Q: What does HSE06+D3 give for a 2D sheet of SiTe in Cmc2_1 (1 monolayer)?
A: The calculated smallest direct gap is 1.175 eV.

Task: estimate the HSE06 result for a (100)-oriented Cs2HfCl4Br2 surface in C2/m (19.1 Å thick film).
Answer: calculated smallest direct gap 5.079 eV

Task: estimate the HISS result for the (100) surface of Rb2NiAs2 in Cmcm (6.8 Å film).
Answer: calculated smallest direct gap 1.606 eV

Q: What does HISS+SOC give for AuAsO3 in C2/m?
A: The calculated smallest direct gap is 0.826 eV and the hole mass (harmonic mean over directions) is 0.826 m_e.

Q: What does evGW0@r2SCAN give for Zr4S7Se in Cm?
A: The calculated smallest direct gap is 1.910 eV.

Task: estimate the HSE06 result for Pb5Se2Te3 in R-3m.
Answer: calculated smallest direct gap 0.951 eV

Q: What does HSE06+D3(BJ) give for a 2D sheet of Nb2Mo2S3Se5 in Cm (1 monolayer)?
A: The calculated smallest direct gap is 0.524 eV.

Task: estimate the HSE06 result for the (010) surface of Ga2Al3As5 in Cm (8.0 Å film).
Answer: calculated smallest direct gap 2.063 eV

When bulk SrZn2P2 (P-3m1) is measured, the smallest direct gap is 1.89 eV (powder, diffuse reflectance).
Q: What does HSE06 give for a (11-20)-oriented SrZn2P2 surface in P-3m1 (6.1 Å thick film)?
A: The calculated smallest direct gap is 1.536 eV.

Task: estimate the r2SCAN+D4 result for the (10-10) surface of Cs3F2Cl in P-3m1 (11.4 Å film).
Answer: calculated smallest direct gap 4.859 eV

Task: estimate the HSE06+D3(BJ) result for a 2D sheet of W2Mo3S5Se5 in Cm (2-layer).
Answer: calculated smallest direct gap 1.846 eV

Q: What does HSE06 give for SrAs2O6 in P63/mcm?
A: The calculated smallest direct gap is 5.970 eV.

Task: estimate the HISS result for the (001) surface of cubic CaZrF6 in Fm-3m (12.8 Å film).
Answer: calculated smallest direct gap 10.03 eV

Q: What does HSE06 give for a (001)-oriented Ag2TeO3 surface in P2_1/c (10.8 Å thick film)?
A: The calculated smallest direct gap is 3.376 eV.

Task: estimate the HSE06 result for a (110)-oriented Al2NP surface in Pmc2_1 (15.1 Å thick film).
Answer: calculated smallest direct gap 2.220 eV

Q: What does HSE06 give for the (001) surface of CsAgS3 in C2/c (10.3 Å film)?
A: The calculated smallest direct gap is 2.644 eV.